First-principles data

Calculations on NaInF4 (space group I4_1/amd) with DFT-r2SCAN yield a formation energy from the elements of -2.88 eV atom⁻¹. With DFT-PBE, we obtain for Zr4Ti3W5 (space group Amm2) a formation energy from the elements of -0.05 eV atom⁻¹. Calculations on ThHBr (space group R-3m) with r2SCAN+rVV10 yield a formation energy from the elements of -1.09 eV atom⁻¹. Calculations on LiSrSb (space group P-6m2) (no spin) with r2SCAN+rVV10 yield a formation energy from the elements of -1.03 eV atom⁻¹. With DFT-PBEsol, we obtain for LuScCuZn (space group P4/nmm) a formation energy from the elements of -0.30 eV atom⁻¹. Calculations on ordered Mg0.5Hg0.5S (space group I-42d) with DFT-r2SCAN yield a formation energy from the elements of -0.93 eV atom⁻¹. With r2SCAN+D4, we obtain for C2ONSF (space group Pnma) a formation energy from the elements of -0.40 eV atom⁻¹. Calculations on CoVSe2 (space group P-4m2) with DFT-r2SCAN yield a formation energy from the elements of -0.60 eV atom⁻¹. Calculations on Ba2CoTaO6 (space group R-3m) with r2SCAN+U yield a formation energy from the elements of -2.82 eV atom⁻¹. Calculations on LaIr4Sn12 (space group Im-3) with DFT-r2SCAN yield a formation energy from the elements of -0.24 eV atom⁻¹. With r2SCAN+U, we obtain for orthoferrite SmFeO3 (space group Pnma) a formation energy from the elements of -2.84 eV atom⁻¹. Experiment gives it a formation enthalpy of -1355 kJ/mol (298.15 K, solid-state electrochemical cells and DSC). With r2SCAN+rVV10, we obtain for NaMnCd3P3 (space group Pm) a formation energy from the elements of -0.32 eV atom⁻¹. With r2SCAN+rVV10, we obtain for MgMn3Te4 (space group Fdd2) a formation energy from the elements of -0.66 eV atom⁻¹. Calculations on BaRuO3 (space group P6_3/mmc) with DFT-r2SCAN yield a formation energy from the elements of -2.02 eV atom⁻¹. With DFT-r2SCAN, we obtain for NaB2H7 (space group Pnn2) a formation energy from the elements of -0.23 eV atom⁻¹. With DFT-r2SCAN, we obtain for IrSeI (space group F-43m) a formation energy from the elements of -0.28 eV atom⁻¹.